{"compound": "c-Zr3N4", "space_group": "I-43d", "method": "HSE06 hybrid DFT", "computed band gap Eg [eV]": 1.58, "experiment": "band gap 1.6 eV (cubic Th3P4 type, direct; spectroscopy combined with theory, soft X-ray spectroscopy)"}
{"compound": "AlGa2P2As", "space_group": "#119", "system": "under 2 GPa pressure", "method": "HSE06 hybrid DFT", "computed band gap Eg [eV]": 2.10}
{"compound": "Sr2AlNbO6", "space_group": "Fm-3m", "system": "+1% biaxial strain in the (001) plane", "method": "GLLB-SC", "computed band gap Eg [eV]": 5.36}
{"compound": "CsRbAs2H2", "space_group": "Cm", "method": "SOGGA11-X", "computed band gap Eg [eV]": 2.49}
{"compound": "CuAuK2S2", "space_group": "#12", "method": "r²SCAN+D4", "computed band gap Eg [eV]": 1.59}
{"compound": "Ni4SnZr", "space_group": "#216", "system": "under 2.5 GPa pressure", "method": "HSE12s", "computed band gap Eg [eV]": 0.00}
{"compound": "ordered ZrPtGe0.5Sn0.5", "space_group": "#160", "method": "r²SCAN+rVV10", "computed band gap Eg [eV]": 1.18}
{"compound": "SnRbAs", "space_group": "#160", "method": "HSE06 hybrid DFT", "computed band gap Eg [eV]": 0.87}
{"compound": "PbSnS2", "space_group": "P21/m", "method": "r²SCAN+rVV10+SOC", "computed band gap Eg [eV]": 0.70, "experiment": "PbSnS2 (Pnma): optical gap 1.05 eV"}
{"compound": "Mo4RuNb2", "space_group": "#160", "method": "HSE06 hybrid DFT", "computed band gap Eg [eV]": 0.00}
{"compound": "Al2BiLaO6", "space_group": "#146", "system": "+3% biaxial strain in (0001), no Poisson relaxation", "method": "CAM-B3LYP+SOC", "computed band gap Eg [eV]": 6.86}
{"compound": "LaSe2 (lanthanum diselenide)", "space_group": "#71", "system": "+2.25% equibiaxial strain in (010)", "method": "r²SCAN+D3(BJ)-ATM", "computed band gap Eg [eV]": 1.21, "experiment": "LaSe2 (P21/c): band gap 1.06 eV (film, optical transmission)"}